compound, space group, functional, result, measured
orthorhombic hafnium carbodiimide, Pbcn, r2SCAN+rVV10, E_form -0.64 eV per atom, -
hexagonal zirconium aluminum antimonide (Zr10Al3Sb3), P-62m, PBEsol, E_form -0.61 eV per atom, -
hexagonal yttrium nickel aluminum germanide (Y3NiAl3Ge2), P-62m, r2SCAN, volume per atom 19.2 Å³ per atom, volume = 19.31 Å³/atom (diffraction)
Pb2ZnO2Cl2, C2/m, "the RPA on parting layers (on PBEsol's orbitals, with r2SCAN+rVV10's spacing and relaxation)", exfoliation energy per unit area at the RPA level 22.6 meV Å⁻², -